Crystal, Symmetry, Case, Theory, Remark, Result, observed
Re₃MoO₁₂, P4/mmm, "neutral Reᵢ, 32-atom cell", DFT (r2SCAN), doubtful, DOS near EF (about ±0.4 eV) 0.228 states/eV per atom, -
Nb2CO2Se, P21, "(100) surface, 5.4 Å film", DFT (PBEsol), -, mean nearest-neighbour distance 1.970 Å; film thickness measured between the outermost atomic centers 5.098 Å; closest atom–atom distance 1.873 Å, -
Nb₂AlC MAX phase, P6₃/mmc, "(101̄0) slab, 10.8 Å film", DFT (PBE), -, mean nearest-neighbour distance 2.316 Å; film thickness measured between the outermost atomic centers 9.439 Å; closest atom–atom distance 2.124 Å, -
ZrMoTeO8, P3m1, "sheet, 1 layer", PBE+D3(BJ), doubtful, valence band maximum below the vacuum level 9.03 eV, -
tetradymite Bi₂Te₂S, -, "free-standing 2D crystal, 1 layer", r2SCAN+rVV10, -, valence band maximum below the vacuum level 5.67 eV, -
ordered NiGe₀.₅Si₀.₅, Pmn2₁, "(010) slab, 10.5 Å film", DFT (PBEsol), -, workfunction 4.73 eV, -
Cu₇AuAg₄Sn₄, P4̄3m, -, DFT (PBEsol), doubtful: the cell and its end members may not have kept one structure, "energy of mixing ΔE_mix (reference states: Cu₂AgSn and Au₂AgSn, both in space group Fm3̄m) 11.60 meV/atom", -
FeNiB2, Pmn21, "(010) surface, 15.6 Å film", DFT (LDA), doubtful, workfunction 4.67 eV, -
Pd (palladium), -, "(111) slab, 8.9 Å film", PW91, doubtful: it includes the strain energy of another functional's geometry, surface energy σ 1.30 J/m², "Pd (fcc, Fm-3m): mean surface energy 2.1 J/m²"
half-Heusler ZrNiSn, F-43m, "(110) surface, 10.7 Å film", DFT (PBEsol), -, surface energy σ 2.09 J/m², -
ordered PtGe₀.₅Si₀.₅, Pmc2₁, "(010) slab, 12.1 Å film", DFT (PBEsol), -, DOS near EF (about ±0.2 eV) 0.450 states/eV per atom, -
MgScAlO₄, R3m, "neutral Scᵢ, under +0.5% of biaxial strain in the (0001) plane (on the ordered crystal's own axes), 28-atom cell", DFT (PBE), doubtful, total spin moment ms of the cell 0.498 Bohr magnetons; largest local magnetic moment (spin contribution) 0.265 Bohr magnetons, -
GeSiN2O, Cm, -, DFT (PBEsol), doubtful: it includes the strain energy of another functional's geometry, enthalpy of formation -1.13 eV/atom, -
ordered Mg₀.₅Zn₀.₅O, Pmn2₁, "(100) slab, 9.9 Å film", revPBE, -, calculated Eg^dir 2.186 eV, "Mg0.5Zn0.5O (alloy, P63mc): band gap 4.5 eV (film)"
TaWN₂, Pmm2, "O(N) (next to 4 Ta and 2 W), 6.25% O", DFT (r2SCAN), -, "lattice parameter along the a axis 2.881 Å; lattice parameter b 2.902 Å; c lattice constant 5.073 Å; doped-site bond distance d_avg, averaged over the 6 nearest neighbours 2.291 Å; lattice volume change on a per-atom basis 0.775 %", -
HfZr₂Se₆, R3̄, "free-standing 2D crystal, 1 layer", PBE+D3(BJ), -, valence band maximum below the vacuum level 5.50 eV, -
GeO₂ (germanium dioxide), -, "(101) surface slab, about 7 Å thick, with Se for the outermost O", LAK, -, valence band maximum below the vacuum level 5.53 eV, -
KTlI2, P4/mmm, "neutral Cu interstitial, 32-atom cell, from the pure elements", DFT (PBE), -, E_form 2.08 eV, -
TaMoSe4, P-6m2, "neutral Mo vacancy, 24-atom cell, from the pure elements", DFT (LDA), doubtful: it includes the strain energy of another functional's geometry, E_form 5.36 eV, -
BN (boron nitride), -, free-standing 2D crystal, DFT (PBEsol), -, electron affinity 1.25 eV, -
ordered In₀.₅Ga₀.₂₅Al₀.₂₅Sb₀.₇₅As₀.₂₅, Pmm2, -, PET-OMat-S (machine-learned potential), -, mean atomic volume 31.5 Å³/atom, -
β-silicon nitride, -, "(0001) slab, 5.8 Å film", PBE0@PBE, -, valence band maximum below the vacuum level 7.47 eV, -
ordered In₀.₅Ga₀.₅As₀.₅Sb₀.₅, R3m, "Ti(In), 1 in 7", DFT (PBE), "doubtful: the moment doesn't fit the electron count, so bands are partly filled on this k-mesh", total spin moment ms of the cell 0.750 Bohr magnetons; largest local magnetic moment (spin contribution) 0.611 Bohr magnetons, -
LiF (lithium fluoride), -, "H(F), 1 in 27", r2SCAN+D3(BJ), -, energy of substitution 5.55 eV, -